DFT (PBEsol) run on rubidium technetium fluoride RbTcF6 in Fm-3m, no. 225 (remark: doubtful: the average over energy may be far from the value at the Fermi level itself, and can even change the other way) finished: mean density of states in a window of roughly ±0.2 eV centred on E_F = 2.070 states/eV per atom
DFT (r2SCAN) run on rubidium potassium cadmium oxide RbKCdO2 in I4mm, no. 107 finished: electron effective mass m* = 0.71 mₑ
GW (G₀W₀@r2SCAN) run on KSeO2F in P21/m, no. 11, +1.6% axial strain in the [100] direction finished: theoretical smallest direct gap = 7.164 eV
hybrid DFT (HSE06) run on Pd2Pt2Al intermetallic in C2/m, no. 12 finished: K_0 = 210 GPa
DFT (r2SCAN) run on CsO4I in F-43m, no. 216 finished: electron effective mass m* = 0.65 mₑ
hybrid DFT (HSE06) run on vacancy-ordered double perovskite Cs2TeI6 finished: theoretical smallest direct gap = 2.335 eV
MVS run on thallium tin bromide TlSnBr3 in R-3, no. 148 finished: theoretical band-gap energy = 2.82 eV
DFT (r2SCAN) run on cesium thallium chloride Cs4TlCl5 in I4, no. 79, +1.2% axial strain in the [100] direction finished: energy difference ΔE with respect to the unstrained lattice = 0.348 meV/atom, stress along the uniaxial loading direction (positive for tension) = 0.228 GPa
DFT (PBEsol) run on La4Se3O4 in Amm2, no. 38, -2.4% equibiaxial strain in (010), other strain components zero finished: min. optical phonon freq. at Γ (imag. as negative) = 26.19 1/cm
r2SCAN+D3(BJ) run on ZrPt2S2Se4 in Cm, no. 8 (remark: without LO-TO splitting) finished: highest Γ-point phonon frequency = 356 1/cm
PET-MAD-S 1.6 (machine-learned potential) run on Sn2HfSiO8 in C2/m, no. 12 finished: shear modulus (VRH average) = 116.4 GPa, Hill Young's modulus E_H = 297.7 GPa, ν (Hill average) = 0.278, polycrystalline longitudinal sound velocity = 7.255 km/s, polycrystalline shear wave velocity = 4.022 km/s, Debye temperature from elastic constants = 599.8 K
DFT (r2SCAN) run on NbMoSi4C6 in P3m1 (remark: without LO-TO splitting) finished: highest Γ-point phonon frequency = 807 1/cm
PET-OMAD-S+D3(BJ) (machine-learned potential) run on tungsten chloride WCl6 in R-3, no. 148, 8 GPa finished: min. optical phonon freq. at Γ (imag. as negative) = 114.4 1/cm
PET-MAD-S 1.6 (machine-learned potential) run on Cs2Sn2BrCl5 in Cm finished: mean atomic volume = 34.5 Å3/atom
DFT (PBEsol) run on Ga3Al4P3As4 in R3m, no. 160 (remark: doubtful) finished: electron effective mass m* = 0.12 mₑ
DFT (PBEsol) run on indium gallium antimonide In4GaSb5 in Imm2, no. 44 finished: formation enthalpy = -0.07 eV/atom
PBEsol+U run on barium cobalt fluoride BaCo2F6 in P-31m, no. 162 finished: highest spin moment of any atom = 2.773 μB
DFT (r2SCAN) run on Bi2ZrO5 in Cmc21 finished: min. optical phonon freq. at Γ (imag. as negative) = 49.57 1/cm, ε_∞ (isotropic average) = 4.784, long-wavelength index of refraction (isotropic average) = 2.187
DFT (PBEsol) run on platinum lithium silver antimonide PtLiAgSb in F-43m, no. 216 finished: min. optical phonon freq. at Γ (imag. as negative) = 105.5 1/cm
HSE06+BSE run on alpha-PbO2-type GeO2 finished: n(589 nm) with excitonic effects = 2.019; vs experiment: GeO2 (quartz, P3121): refractive index = 1.735
AM05 run on zirconium gallium phosphide Zr6Ga2P in P-62m, no. 189 finished: mean atomic volume = 19.4 Å3/atom
AM05+SOC run on B19 TiAu, -1% biaxial strain parallel to (100) finished: mean density of states in a window of roughly ±0.2 eV centred on E_F = 1.116 states/eV per atom, highest spin moment of any atom = 0.409 μB, magnitude of the largest atomic orbital magnetic moment = 0.003 μB; vs experiment: unstrained TiAu (orthorhombic Pmma): ordered moment = 0.15 μB (for Ti, neutron diffraction)
DFT (LDA) run on barium ruthenium rhodium germanide Ba2RuRhGe2 in P-4m2, no. 115 finished: mean atomic volume = 24.1 Å3/atom
DFT (PBEsol) run on magnesium zinc sulfide Mg3ZnS4 in R-3m, no. 166, in the Mg3ZnSe4 lattice (remark: without LO-TO splitting) finished: highest Γ-point phonon frequency = 327 1/cm
DFT (r2SCAN) run on chalcopyrite-type ZnGeP2, +1% equibiaxial strain in (110), other strain components zero finished: theoretical smallest direct gap = 1.688 eV; vs experiment: unstrained ZnGeP2 (chalcopyrite, I-42d): smallest direct gap = 2.37 eV (300 K, A transition, pseudodirect material)
hybrid DFT (HSE06) run on Al4PAs2Sb in P-4m2, on the lattice of Ga4PAs2Sb finished: theoretical band-gap energy = 1.66 eV
DFT (r2SCAN) run on hafnium zirconium oxide HfZr3O in Pm-3m, no. 221 finished: formation enthalpy = -1.21 eV/atom
GAM run on ScRuCoIn intermetallic in F-43m, no. 216 finished: K_0 = 129 GPa
DFT (r2SCAN) run on MgAgZn2 in P4/mmm (remark: doubtful) finished: resistivity–mean free path product in the basal plane = 7.998 10⁻¹⁶ Ω m²
DFT (r2SCAN) run on Zn4SSe2Te in R3m finished: mean atomic volume = 19.3 Å3/atom
r2SCAN+rVV10 run on MoRh2Al intermetallic in P4/mmm, no. 123 (remark: doubtful: the average over energy may be far from the value at the Fermi level itself, and can even change the other way) finished: mean density of states in a window of roughly ±0.2 eV centred on E_F = 0.330 states/eV per atom, Fermi-surface average of v_F = 5.839 10⁵ m/s
DFT (PBEsol) run on Ba4Hg intermetallic in I4/m, no. 87 finished: formation enthalpy = -0.25 eV/atom